With HSE06+D3(BJ)//r²SCAN+rVV10, we obtain for bare Si(100), with buckled dimers (p(2×2)) (remark: a thin slab's edges, which may be those of its other face) a valence band maximum relative to the vacuum level of -5.52 eV and a conduction band minimum relative to the vacuum level of -4.79 eV.

With r²SCAN ΔSCF, we obtain for an N atom (bonded to 5 Ti at 2.11 to 2.23 Å and 1 Hf at 2.13 Å; in the electrode's outer plane) in a stack of non-crystalline HfO2 confined between the (001) faces of two TiN electrodes (remark: atoms' shifts narrowly missed their lab check; one small model of the interface; the stack has a lower, rebuilt form) a core-level N 1s binding energy (from the Fermi level, calibrated to one measured line) of 397.32 eV and a core-level N 1s binding-energy shift (relative to the mean line inside the electrode) of 0.19 eV.

With HSE06 on r²SCAN geometries, we obtain for a Ga atom (bonded to 4 O; to 5 O without the defect; 2.97 Å from the defect) at an O vacancy (charge +2; the missing O was bonded to 3 Ga; nearest metals Ga at 2.0 Å, Ga at 2.1 Å, Ga at 2.7 Å, Ga at 3.0 Å and Ga at 3.0 Å) in amorphous-phase Ga2O3 (remark: such values missed their lab check; a learned potential made the glass) a quadrupole coupling C_Q of ⁷¹Ga of 18.9 MHz.

Calculations on MoP [P-6m2] (WC-type structure) with RPBE yield a lattice constant a of 3.256 Å and a lattice constant c of 3.206 Å. Experiment gives it a = 3.22, c = 3.19 Å.

With r²SCAN + one-dimensional multiphonon theory with HSE06 coupling, we obtain for the point defect Pt_{Ga} in monoclinic GaInO4Zn [P2/m] (no cation disorder, net spin moment per supercell 1 μB in charge state 0 and 0 μB in charge state -1) (remark: such values missed their lab check badly, and real capture can be far faster) a direct multiphonon capture cross-section at 300 K (electron capture at charge 0) of 1.8e-17 cm².

Calculations on a hole-induced peroxide defect (self-trapped holes, net charge +2) in amorphous In-Ga-Zn oxide of atomic ratio In:Ga:Zn = 3:2:1 (no more than a few Å from an O site at the VB top that originally had one Zn–O bond of 1.90 Å and In–O bonds of 2.08 and 2.10 Å, Fermi level at Ec, defect-free film taken as zero) with HSE06 (remark: a learned potential made the glass; not checked against measurements, and a related check on crystals missed; one site in one model) yield a formation energy (charge +2) of 2.78 eV.

Calculations on 3L-MoS2 with AbA/BaB/AbA stacking order (stacking order: bottom → top, anions: uppercase) with LDA (remark: not checked against measurements) yield a lattice constant (fixed at the lone layer's) of 3.120 Å, an electrostatic potential step (vacuum above minus below) of 0.0 mV and an out-of-plane 2D polarization (positive upward) of 0.000 pC/m.

Calculations on the gas-phase reaction SiH3(NiPr2) → SiH2 + HNiPr2 with CCSD(T)//PBE0-D3(BJ) (remark: not checked against measurements) yield a reaction enthalpy at 298 K of 261.0 kJ/mol.

Calculations on a free-standing (100) film of 6 cation layers cut from polar orthorhombic (Pca21) HfO2 (polar axis c, 1×2 cell, bare, doped with 1 Si for Hf per 51 Å² cell, dopants in the outermost cation layer) with one-shot HSE06 on r²SCAN+rVV10 orbitals and geometries (remark: not checked against measurements; the doped film is only metastable) yield a solution energy (taking up α-cristobalite and giving off monoclinic HfO2) of 0.201 eV per Si.

Calculations on a top In atom (originally bonded to 6 F) carrying 3 I (the surface has 3 F fewer) on InF3(01-12) (1.17 nm² cell) with r²SCAN+rVV10 (remark: a state may be metastable) yield a Bader charge of the In atom of 1.57 e, a total Bader charge of the ligands of -1.07 e, an outward displacement of the In atom of 1.17 Å, a length of the In atom's shortest bond to the surface of 2.07 Å and a number of the In atom's remaining bonds to the surface of 2.

Calculations on (Mg, O)-codoped AlN in the layered hexagonal structure (buckling fixed at zero, 4.17% cation and 4.17% anion substitution, respectively) (σ = 0, single SQS configuration, Al46Mg2N46O2) with HSE06 on r²SCAN+rVV10 geometries (remark: not checked against measurements) yield an energy relative to the wurtzite phase of 193.0 meV per formula unit.

With transition-state theory on PBE0-D3(BJ), we obtain for the gas-phase reaction SiH3(NiPr2) → SiH4 + iPrN=CMe2 (remark: not checked against measurements) a log10 of the high-pressure rate constant in s⁻¹ (200 °C) of -18.3, a log10 of the high-pressure rate constant in s⁻¹ (300 °C) of -12.8 and a log10 of the high-pressure rate constant in s⁻¹ (400 °C) of -9.0.

With r²SCAN+rVV10, we obtain for SiH2I2 adsorbed on a full inhibitor layer of aniline (bound by aniline → C6H6N* + ½ H2; 5.4 per nm²), less one molecule per cell, on clean copper (111) surface (surface cell area 1.48 nm²) (remark: not checked against measurements) a molecular adsorption energy (negative if bound) of -0.37 eV.

Calculations on an O atom (bonded to 3 In and 1 Zn; to 3 In and 2 Zn without the defect; 2.68 Å from the defect) at an O vacancy holding two H (charge +2; as one H on metal and a hydroxyl; the missing O was bonded to 3 In and 1 Zn; nearest metals Zn at 2.1 Å, In at 2.1 Å, In at 2.2 Å, In at 2.7 Å and Zn at 2.8 Å) in amorphous In-Zn oxide (In:Zn = 1:3) with HSE06 on r²SCAN geometries (remark: such values missed their lab check; a learned potential made the glass) yield a quadrupole coupling C_Q of ¹⁷O of 5.87 MHz.

Calculations on Cl_i in a-Ga-Zn-O (Ga:Zn = 1:5) (site where the -1 charge state is a chloride anion, Cl coordinated to three Zn atoms at 2.33, 2.46 and 2.58 Å, EF at the conduction band edge, with respect to 1/2 Cl2) with HSE06 (remark: a learned potential made the glass; not checked against measurements; one site in one model; includes a lasting rearrangement of the glass) yield a formation energy (charge -1) of -1.10 eV.

With r²SCAN+rVV10, we obtain for Mo(NtBu)2(NMe2)2 adsorbed on amorphous SiO2 with 4.1 Si-CH3 per nm² (molecularly adsorbed at 0.34 per nm²) (remark: one small patch, and a learned potential made the glass) a deformation energy of the surface of 0.02 eV, a deformation energy of the adsorbate of 0.03 eV, an interaction energy of the deformed adsorbate and surface of -0.89 eV and a nonlocal dispersion term of the adsorption energy of -0.64 eV.